VWN2 in Pmm2, Mo substituting for W, 1 in 8 / PBEsol / near-Fermi-level density of states (DOS, window half-width ≈ 0.4 eV): 0.441 states/eV per atom
CsK3 in P4/mmm / PBEsol / near-Fermi-level density of states (DOS, window half-width ≈ 0.4 eV): 0.887 states/eV per atom
AlB2-type YB2 in P6/mmm, Zr substituting for Y, 1 in 8 / LAK / near-Fermi-level density of states (DOS, window half-width ≈ 0.4 eV): 0.258 states/eV per atom
GeSi2C3 in Cm, neutral Si monovacancy (V_Si) (site 3 of 4), 36-atom cell / rSCAN / near-Fermi-level density of states (DOS, window half-width ≈ 0.4 eV): 0.222 states/eV per atom
TaNbMoSi6 in P2, neutral Nb monovacancy (V_Nb), 36-atom cell / r2SCAN / near-Fermi-level density of states (DOS, window half-width ≈ 0.4 eV): 0.280 states/eV per atom
CoNiCuPd in Pmm2 / r2SCAN / near-Fermi-level density of states (DOS, window half-width ≈ 0.4 eV): 0.870 states/eV per atom / spin polarisation near the Fermi level: -65.60 % / largest local spin magnetic moment μ_spin: 2.075 μ_B / alloy formation enthalpy from the Pmm2 parent compounds CoNiCu2 and CoNiPd2: -22.57 meV per atom
MnGa4 in Im-3m / r2SCAN / near-Fermi-level density of states (DOS, window half-width ≈ 0.4 eV): 0.239 states/eV per atom / largest local spin magnetic moment μ_spin: 1.809 μ_B [observed: ordered moment 0.8 μB (cubic PtHg4 type, for Mn, 1.5 K, neutron powder diffraction)]
Ag3Sn in P-6m2, substitutional Bi on the Sn site (Bi_Sn), 25% Bi / LDA / near-Fermi-level density of states (DOS, window half-width ≈ 0.4 eV): 0.307 states/eV per atom
Ta3NbS8 in Pmm2, neutral N interstitial, 24-atom cell / PBE+D3(BJ) (remark: doubtful) / near-Fermi-level density of states (DOS, window half-width ≈ 0.4 eV): 0.424 states/eV per atom
Fe4RhCo3 in P4/mmm / r2SCAN / near-Fermi-level density of states (DOS, window half-width ≈ 0.4 eV): 0.465 states/eV per atom / spin polarisation near the Fermi level: -41.02 % / largest local spin magnetic moment μ_spin: 3.134 μ_B
SnCuO2, 2D sheet / PBE (remark: doubtful) / near-Fermi-level density of states (DOS, window half-width ≈ 0.4 eV): 0.328 states/eV per atom
Ta4NbVC4 in C2/m, substitutional Zr on the Ta site (Zr_Ta) (site 1 of 2), 25% Zr / PBE / near-Fermi-level density of states (DOS, window half-width ≈ 0.4 eV): 0.314 states/eV per atom
IrRh2Al3 in C2/m, substitutional Sn on the Al site (Sn_Al) (next to 2 Ir and 6 Rh), 1 in 12 / LDA / near-Fermi-level density of states (DOS, window half-width ≈ 0.4 eV): 0.365 states/eV per atom
CoAl7 in P-6m2, Cu substituting for Co, 1 in 4 / PBEsol / near-Fermi-level density of states (DOS, window half-width ≈ 0.4 eV): 0.449 states/eV per atom / total spin magnetic moment of the cell: 0.003 μ_B / largest local spin magnetic moment μ_spin: 0.001 μ_B
Zr2SSe2Te in P3m1, substitutional Bi on the Se site (Bi_Se) (site 4 of 4), 1 in 12 / PBE+D3(BJ) (remark: doubtful) / near-Fermi-level density of states (DOS, window half-width ≈ 0.4 eV): 0.512 states/eV per atom
CdNiO2 in R-3m / PBEsol (remark: doubtful) / near-Fermi-level density of states (DOS, window half-width ≈ 0.4 eV): 0.186 states/eV per atom / spin polarisation near the Fermi level: -14.78 %
BaAl4 in I4/mmm, neutral Ba monovacancy (V_Ba), 25-atom cell / PBE / near-Fermi-level density of states (DOS, window half-width ≈ 0.4 eV): 0.314 states/eV per atom
B5AlSb6 in P3m1 / r2SCAN / near-Fermi-level density of states (DOS, window half-width ≈ 0.4 eV): 0.089 states/eV per atom
TiWCN in P3m1 / PBEsol / near-Fermi-level density of states (DOS, window half-width ≈ 0.4 eV): 0.410 states/eV per atom / spin polarisation near the Fermi level: -3.10 % / largest local spin magnetic moment μ_spin: 0.304 μ_B
PtSn4 in C2/c, neutral Sn monovacancy (V_Sn), 30-atom cell / PBE / near-Fermi-level density of states (DOS, window half-width ≈ 0.4 eV): 0.388 states/eV per atom
LaPd2Ge2 in Fmmm, substitutional Al on the Ge site (Al_Ge), under +1.6% of biaxial strain in the (110) plane (on the ordered crystal's own axes), 25% Al / RPBE / near-Fermi-level density of states (DOS, window half-width ≈ 0.4 eV): 0.645 states/eV per atom
Th3Au4 in R-3 / PBEsol / near-Fermi-level density of states (DOS, window half-width ≈ 0.4 eV): 0.951 states/eV per atom
CdSnAs2 in R-3m, substitutional In on the Sn site (In_Sn), 1 in 7 / r2SCAN / near-Fermi-level density of states (DOS, window half-width ≈ 0.4 eV): 0.481 states/eV per atom
D023 HfAl3 in I4/mmm, Mo substituting for Hf, 1 in 10 / r2SCAN+SOC / near-Fermi-level density of states (DOS, window half-width ≈ 0.4 eV): 0.291 states/eV per atom
Co2Al5 in P63/mmc, neutral Co interstitial, 28-atom cell / LDA / near-Fermi-level density of states (DOS, window half-width ≈ 0.4 eV): 0.385 states/eV per atom
TaW3Se8 in P-6m2, P substituting for Se (site 2 of 4), 4.17% P / PBE+D3(BJ) / near-Fermi-level density of states (DOS, window half-width ≈ 0.4 eV): 0.287 states/eV per atom
Pt3S2Se4 in P3m1, substitutional Br on the S site (Br_S) (site 2 of 2), 1 in 8 / r2SCAN / near-Fermi-level density of states (DOS, window half-width ≈ 0.4 eV): 0.230 states/eV per atom
L10 NiFe / PBEsol / near-Fermi-level density of states (DOS, window half-width ≈ 0.4 eV): 0.796 states/eV per atom / spin polarisation near the Fermi level: -25.72 % / largest local spin magnetic moment μ_spin: 2.540 μ_B [observed: NiFe (alloy, Fm-3m): ordered moment 2.6 μB (for Fe, neutron diffuse scattering)]
Al3V3N8 in P-6, neutral Al-on-V antisite, 28-atom cell / PBEsol (remark: doubtful: a reported test of magnetic order or of stability may not show what is said of it) / near-Fermi-level density of states (DOS, window half-width ≈ 0.4 eV): 0.017 states/eV per atom
Heusler LiPd2Ge in Fm-3m / LDA / near-Fermi-level density of states (DOS, window half-width ≈ 0.4 eV): 0.467 states/eV per atom
bcc Fe, substitutional Ni dopant (Ni_Fe), 6.25% Ni / PBE / near-Fermi-level density of states (DOS, window half-width ≈ 0.4 eV): 0.917 states/eV per atom / spin polarisation near the Fermi level: 1.57 % / total spin magnetic moment of the cell: 36.72 μ_B / largest local spin magnetic moment μ_spin: 2.442 μ_B
LaCoSi in P4/nmm / PBEsol / near-Fermi-level density of states (DOS, window half-width ≈ 0.4 eV): 0.680 states/eV per atom / spin polarisation near the Fermi level: 13.66 % / largest local spin magnetic moment μ_spin: 0.353 μ_B